Computed values

compound	symmetry	system	functional	remark	E$_{vac}$ − E$_{VBM}$ [eV]	lab value
La2Si3N4O3	P-421m	(100) surface, 7.8 Å film	vdW-DF-cx	-	3.77	-
YSc$_3$InN$_5$(110) slab	I4mm, No. 107	6.9 Å film	PBE	-	3.53	-
Mg$_5$ZnO$_6$	-	slab cut parallel to the (100) plane, about 13 Å thick	WC	-	4.89	-
Mg$_2$SSe(110) slab	P4/mmm, No. 123	10.6 Å film	r²SCAN	-	5.75	-
HfSe$_2$	-	isolated sheet	PBE	-	5.44	-
Hf$_2$ZrS$_2$Se$_4$	Cm, No. 8	isolated sheet, 1 layer	HSE06@PBE	-	6.08	-
wurtzite ZnO	P63mc	(10-10) surface, 11.2 Å film	LDA	-	6.20	ionisation energy 7.82 eV ((10-10) face)
TaNbO$_5$(100) slab	Pmn2$_1$, No. 31	5.8 Å film	PBE	-	5.98	-
SrZnPF	P4/nmm	(100) surface, 6.1 Å film	PBE	-	3.82	-
In$_4$NP$_2$As(11$\bar{2}$0) slab	R3m, No. 160	4.0 Å film	PBEsol	-	5.41	-
YSc$_2$InN$_4$(100) slab	I$\bar{4}$m2, No. 119	6.9 Å film	PBE	-	3.72	-
In$_3$GaTe$_2$Se$_2$(100) slab	C2, No. 5	8.1 Å film	HSE06	doubtful: the cells may differ in a second way, such as a distortion that only some of them made, so their differences needn't come from the stated change	5.29	-